Simulation summary

## Ge3N4 [P31c]
GGA-PBEsol results
CBM effective mass: 0.25 m0

## Cr3Ag2Se6O18 [P-1]
r²SCAN results
magnetic moment per atom: 0.28 Bohr magnetons per atom

## CoPt3Al6 [#156], biaxial ε_∥ = +2.4%, (0001) plane
LDA results
density of states within about 0.2 eV of the Fermi energy: 0.342 states/eV per atom

## simple cubic germanium [#221]
PET-MAD-S 1.6 (machine-learned potential) results
V/N: 19.1 Å3/atom
experiment: Ge (Fd-3m): volume 22.63 Å³/atom (298 K, diffraction)